| Crystal | Symmetry | System | Theory | Remark | Result | measured |
|---|---|---|---|---|---|---|
| Ir₅Ni | P6̄m2 | - | PET-OMat-S (machine-learned potential) | - | volume 14.0 Å³/atom | - |
| zincblende cadmium oxide | - | (110) in-plane biaxial strain of +1% | LDA | without LO-TO splitting | top zone-centre optical mode 354 cm^-1 | unstrained CdO (rocksalt, Fm-3m): highest zone-centre phonon = 262 cm⁻¹ (infrared measurements) |
| SrCaO₂ | R3̄m | - | LDA | - | CBM effective mass 0.51 m0 | - |
| Cu4CrMn3O8 | R-3m | - | PBE+U | - | net spin moment 0.94 Bohr magnetons per atom | - |